Na2Pr4O2Cl9 (P21/m): theory against experiment

### Volume
| source | value | notes |
|---|---|---|
| DFT (r2SCAN) | 24.95 Å³/atom | calculated |
| expt. | 24.35 Å³/atom | diffraction |